SevenNet-0 (machine-learned potential) gives HfMo3N4 in P2/m, monoclinic a bulk modulus B of 329 GPa.
Experiment gives LaH2 (Fm-3m) a bulk modulus of 66.7 GPa (at room temperature, by high-pressure x-ray diffraction). PW91 gives cubic lanthanum dihydride a bulk modulus B of 62 GPa.
MACE-MPA-0 (machine-learned potential) predicts that MgGeN2 in P3m1 has a bulk modulus B of 129 GPa.
EAM (force field) gives Fe7Pt8Ni in Cmmm, orthorhombic a bulk modulus B of 213 GPa.
SevenNet-0 (machine-learned potential) gives Au2ScGaO4 in P-3m1, trigonal a bulk modulus B of 145 GPa.
GGA-PBEsol predicts that ordered CuGa0.5Al0.5O2 in P-3m1, trigonal has a bulk modulus B of 174 GPa.
SevenNet-l3i5 (machine-learned potential) gives HgSO4 (mercury(II) sulfate) in Pmn21, orthorhombic (lattice fixed to that of CdSO4) a bulk modulus B of 67 GPa.
Experimentally, InN (Fm-3m) has a bulk modulus of 170 GPa. GGA-PBE predicts that rock-salt indium mononitride in Fm-3m, cubic has a bulk modulus B of 160 GPa.
Measurements on ZnTe (F-43m) find a bulk modulus of 51 GPa. bond-order (force field) gives hexagonal zinc telluride in P63mc, hexagonal a bulk modulus B of 59 GPa.
PET-OMAD-S (machine-learned potential) gives W2C (tungsten hemicarbide) in P-31m, trigonal a bulk modulus B of 327 GPa.
SevenNet-0 (machine-learned potential) predicts that In3Cu5O4 in C2/m, monoclinic has a bulk modulus B of 62 GPa.
SevenNet-l3i5 (machine-learned potential) predicts that Ga5AlN5Sb in Cm, monoclinic has a bulk modulus B of 53 GPa.